{"compound": "FeTlO2", "space_group": "I-4", "method": "r2SCAN+U", "largest atomic moment [μB]": 3.70, "magnetisation [T]": 0.10, "lead of parallel spins over the best other order [meV per magnetic atom]": -293}
{"compound": "Cs2Pd3F12", "space_group": "P-4m2", "method": "r²SCAN", "largest atomic moment [μB]": 1.33, "magnetisation [T]": 0.01, "size of the spin polarisation at Fermi level [%]": 76, "lead of parallel spins over the best other order [meV per magnetic atom]": -13.6}
{"compound": "Np2CaB6", "space_group": "P6/mmm", "method": "r²SCAN", "largest atomic moment [μB]": 3.07, "magnetisation [T]": 0.77, "size of the spin polarisation at Fermi level [%]": 16, "lead of parallel spins over the best other order [meV per magnetic atom]": 38}
{"compound": "Ir2Sr2Rb2O9", "space_group": "P-6m2", "method": "r²SCAN", "remark": "the magnetic order is undecided", "largest atomic moment [μB]": 0.99, "magnetisation [T]": 0.00}
{"compound": "Ru2Ca4P", "space_group": "C2", "method": "r²SCAN", "largest atomic moment [μB]": 1.39, "size of the spin polarisation at Fermi level [%]": 90}
{"compound": "CeNaS2", "space_group": "R-3m", "method": "GGA-PBE", "largest atomic moment [μB]": 0.95, "magnetisation [T]": 0.12, "lead of parallel spins over the best other order [meV per magnetic atom]": 0.0}
{"compound": "CrBO3", "space_group": "R-3c", "method": "r²SCAN", "largest atomic moment [μB]": 2.45, "magnetisation [T]": 0.00, "lead of parallel spins over the best other order [meV per magnetic atom]": -3}
{"compound": "ReVCl6", "space_group": "P-31m", "method": "r2SCAN+U", "largest atomic moment [μB]": 2.53, "magnetisation [T]": 0.32}
{"compound": "Na3CuFe2O6", "space_group": "C2", "method": "r²SCAN", "largest atomic moment [μB]": 3.80, "magnetisation [T]": 0.00, "lead of parallel spins over the best other order [meV per magnetic atom]": -13}
{"compound": "EuPSe3", "space_group": "P21/c", "method": "GGA-PBE", "largest atomic moment [μB]": 6.83, "magnetisation [T]": 0.61, "lead of parallel spins over the best other order [meV per magnetic atom]": 0.0}
{"compound": "MnPtO4", "space_group": "I41md", "method": "r²SCAN", "largest atomic moment [μB]": 2.40, "magnetisation [T]": 0.00, "lead of parallel spins over the best other order [meV per magnetic atom]": -31}
{"compound": "AlGdC", "space_group": "Cmcm", "method": "r²SCAN", "largest atomic moment [μB]": 6.93, "magnetisation [T]": 1.63, "size of the spin polarisation at Fermi level [%]": 27, "lead of parallel spins over the best other order [meV per magnetic atom]": 8}
{"compound": "MnBaKO4", "space_group": "Pnma", "method": "r2SCAN+U", "remark": "the magnetic order is undecided", "largest atomic moment [μB]": 1.53, "magnetisation [T]": 0.20, "lead of parallel spins over the best other order [meV per magnetic atom]": 0.0}
{"compound": "MnCa2SbO6", "space_group": "P-1", "method": "r²SCAN", "largest atomic moment [μB]": 3.26, "magnetisation [T]": 0.00, "lead of parallel spins over the best other order [meV per magnetic atom]": -2}
{"compound": "V4SeS8I4", "space_group": "P4/nmm", "method": "r2SCAN+rVV10", "largest atomic moment [μB]": 1.31, "magnetisation [T]": 0.00, "lead of parallel spins over the best other order [meV per magnetic atom]": -58}
{"compound": "ReTiBa2O6", "space_group": "Cmcm", "method": "r2SCAN+U", "largest atomic moment [μB]": 1.13, "magnetisation [T]": 0.00, "lead of parallel spins over the best other order [meV per magnetic atom]": -334}
{"compound": "technetium tetrabromide (TcBr4)", "space_group": "P2/c", "method": "r2SCAN+rVV10", "largest atomic moment [μB]": 1.98, "magnetisation [T]": 0.00, "lead of parallel spins over the best other order [meV per magnetic atom]": -22}
{"compound": "PtGdSi", "space_group": "I41md", "method": "r²SCAN", "largest atomic moment [μB]": 7.09, "magnetisation [T]": 0.00, "size of the spin polarisation at Fermi level [%]": 0.0, "lead of parallel spins over the best other order [meV per magnetic atom]": -1}
{"compound": "CuCsF3", "space_group": "I4/mcm", "method": "HSE", "largest atomic moment [μB]": 0.79, "magnetisation [T]": 0.00}
{"compound": "sodium nickel oxide (NaNiO2)", "space_group": "Pmmn", "method": "r2SCAN+U", "largest atomic moment [μB]": 0.94, "magnetisation [T]": 0.00, "lead of parallel spins over the best other order [meV per magnetic atom]": -52.4, "measured": "NaNiO2 (monoclinic Jahn-Teller distorted layered structure, C2/m): ordered moment = 1 μB (powder, for Ni, neutron diffraction)"}
{"compound": "MnB2O4", "space_group": "C2221", "method": "r2SCAN+U", "largest atomic moment [μB]": 4.14, "magnetisation [T]": 0.00}
{"compound": "MnIr3C", "space_group": "R3m", "method": "GGA-PBE", "largest atomic moment [μB]": 2.68, "magnetisation [T]": 0.00, "size of the spin polarisation at Fermi level [%]": 0.0, "lead of parallel spins over the best other order [meV per magnetic atom]": -254}
{"compound": "VCaHO2", "space_group": "C2/c", "method": "r²SCAN", "largest atomic moment [μB]": 1.21, "magnetisation [T]": 0.00, "lead of parallel spins over the best other order [meV per magnetic atom]": -136}
{"compound": "AgTcCl6", "space_group": "C2", "method": "r2SCAN+rVV10", "largest atomic moment [μB]": 1.69, "magnetisation [T]": 0.13, "size of the spin polarisation at Fermi level [%]": 97, "lead of parallel spins over the best other order [meV per magnetic atom]": 38.2}